Calculated properties

| compound | space group | system | theory | remark | result | measured |
|---|---|---|---|---|---|---|
| cubic Ca<sub>3</sub>HgF<sub>8</sub> | Pm-3m, No. 221 | - | DFT-PBEsol | - | cell volume per atom 13.5 Å³/atom | - |
| tetragonal TaCu<sub>2</sub>Al | P4/mmm, No. 123 | - | r2SCAN+rVV10 | - | cell volume per atom 13.6 Å³/atom | - |
| Rb3AuBr2 | I4/mmm | - | DFT-HSE06 | - | calculated band gap 3.49 eV | - |
| tetragonal Cu<sub>3</sub>AsSe<sub>4</sub> | I-42m, No. 121 | +1.6% uniaxial strain along [001] | DFT-r2SCAN | - | frequency of the lowest Γ-point optical mode (negative values denote imaginary frequencies) 63.62 cm^-1 | - |
| trigonal Nb<sub>2</sub>W<sub>3</sub>Cr<sub>4</sub> | P-3m1, No. 164 | - | DFT-r2SCAN | - | formation energy 0.14 eV per atom | - |
| IrNiCuAl | F-43m | - | r2SCAN+rVV10 | - | electronic density of states near the Fermi level (within about 0.2 eV) 0.429 states/eV per atom; avg. Fermi velocity v<sub>F</sub> 4.734 10⁵ m/s | - |
| monoclinic Sr<sub>2</sub>MnPbTe<sub>4</sub> | P2/m, No. 10 | - | DD-RSH-CAM | - | maximum site-projected spin moment 4.848 μ_B | - |
| ZrSiC2 | Pmn21 | - | PET-MAD-S 1.6 (machine-learned potential) | - | frequency of the lowest Γ-point optical mode (negative values denote imaginary frequencies) 137.0 cm^-1 | - |
| InGaSTe | P-3m1 | -0.5% biaxial strain in the (0001) plane | HSEsol | - | calculated direct gap E<sub>g</sub>,dir 0.419 eV | - |
| tetragonal TaAuPtNi | I-4m2, No. 119 | on the lattice of TaIrPtNi | DFT (LDA) | - | magnetic moment per atom 0.00 Bohr magnetons per atom | - |
| tetragonal Mg<sub>2</sub>PdSi<sub>2</sub> | P4/mbm, No. 127 | - | DFT-HSE06 | - | cell volume per atom 16.7 Å³/atom | - |
| orthorhombic PtCuPTe<sub>2</sub> | Cmc2<sub>1</sub>, No. 36 | - | DFT-r2SCAN | - | calculated density 8.367 g/cm³; ⟨d<sub>NN</sub>⟩ 2.486 Å; a-axis length 3.989 Å; unit-cell edge length b 17.33 Å; c 6.255 Å; average distance from the Te site to its 4 nearest neighbors 2.582 Å | - |
| trigonal LiRhS<sub>2</sub> | P-3m1, No. 164 | - | DFT-r2SCAN | - | cell volume per atom 15.7 Å³/atom | - |
| cubic ZrV<sub>3</sub>C<sub>4</sub> | Pm-3m, No. 221 | - | WC | - | frequency of the lowest Γ-point optical mode (negative values denote imaginary frequencies) 175.8 cm^-1 | - |
| orthorhombic ZnCd<sub>3</sub>SeTe<sub>3</sub> | Pmm2, No. 25 | - | DFT (LDA) | - | isotropic aggregate V<sub>S</sub> 1.708 km s⁻¹; elastic Debye temperature θ<sub>D</sub> 183.2 K | - |
| AlB3N4 | Pm | - | r2SCAN+rVV10 | - | cell volume per atom 7.5 Å³/atom | - |
| triclinic ordered AgTe<sub>0.25</sub>S<sub>1.75</sub> | P1, No. 1 | +2.4% biaxial strain in the (001) plane | DFT-r2SCAN | - | E<sub>strain</sub> 4.418 meV atom⁻¹; mean in-plane normal stress in the tension-positive convention 1.054 GPa | - |
| trigonal Mg<sub>3</sub>Cd<sub>3</sub>Se<sub>2</sub>Te<sub>4</sub> | P3m1, No. 156 | - | MACE-MPA-0 (machine-learned potential) | - | formation energy -0.78 eV per atom | - |
| rhombohedral Au<sub>8</sub>SeF<sub>6</sub> | R-3, No. 148 | on the lattice of Au8SF6 | mTASK | - | electronic density of states near the Fermi level (within about 0.4 eV) 0.126 states/eV per atom | - |
| hexagonal HfAl<sub>2</sub> | P6/mmm, No. 191 | - | PET-OMat-S (machine-learned potential) | - | B<sub>0</sub> 110 GPa | - |
| tetragonal Ba<sub>2</sub>VO<sub>4</sub> | I4/mmm, No. 139 | +3% biaxial strain in the (100) plane | DFT-PBEsol | - | electronic density of states near the Fermi level (within about 0.2 eV) 0.418 states/eV per atom; spin polarization near the Fermi level 84.18 %; maximum site-projected spin moment 0.619 μ_B; E<sub>strain</sub> 14.90 meV atom⁻¹; mean in-plane normal stress in the tension-positive convention 5.025 GPa | - |
| CsKPdH2 | I4mm | - | DFT (LDA) | - | B<sub>0</sub> 19 GPa | - |
| orthorhombic ordered Si<sub>0.5</sub>Ge<sub>0.5</sub> | Amm2, No. 38 | - | DFT (LDA) | without LO-TO splitting | highest phonon wavenumber at q = 0 (without LO–TO splitting) 481 cm^-1 | Si0.5Ge0.5 (diamond-type random alloy, Fd-3m): highest zone-centre phonon 490 cm⁻¹ (film, 300 K, Raman scattering) |
| hexagonal LaAuSb | P6<sub>3</sub>mc, No. 186 | - | DFT (LDA) | - | cell volume per atom 25.7 Å³/atom | LaAuSb (P63/mmc): volume 26.13 Å³/atom (295 K, diffraction) |
| tetragonal Zr<sub>2</sub>TiZn | P4<sub>2</sub>/mmc, No. 131 | - | r2SCAN+SOC | - | electronic density of states near the Fermi level (within about 0.2 eV) 0.954 states/eV per atom | - |
| 3R-MoS2 | R3m | at 1 GPa | rev-vdW-DF2 | - | cell volume per atom 17.5 Å³/atom | MoS2 (R3m) at ambient pressure: volume 17.73 Å³/atom (diffraction) |
| orthorhombic ordered In<sub>0.25</sub>Al<sub>0.75</sub>Sb | Pmm2, No. 25 | -0.8% uniaxial strain along [100] | PBEsol+D3 | - | cell volume per atom 30.1 Å³/atom | - |
| monoclinic YAlI<sub>4</sub> | C2/m, No. 12 | on the lattice of YGaI4 | DD-RSH-CAM | - | calculated direct gap E<sub>g</sub>,dir 1.587 eV | - |
| orthorhombic Ag<sub>2</sub>ScF<sub>5</sub> | Immm, No. 71 | - | r2SCAN+D3(BJ)-ATM | doubtful | orientationally averaged effective hole mass (harmonic average) 2.932 m₀ | - |
| hexagonal KLiTe | P6<sub>3</sub>/mmc, No. 194 | - | DFT (LDA) | - | B<sub>0</sub> 23 GPa | - |
| orthorhombic Hg<sub>3</sub>SSe<sub>2</sub> | Imm2, No. 44 | - | DFT-r2SCAN | - | cell volume per atom 28.3 Å³/atom | - |
| Ga2AlNP2 | P3m1 | +1% biaxial strain in the (0001) plane | DFT-r2SCAN | - | E<sub>strain</sub> 2.272 meV atom⁻¹; mean in-plane normal stress in the tension-positive convention 2.105 GPa | - |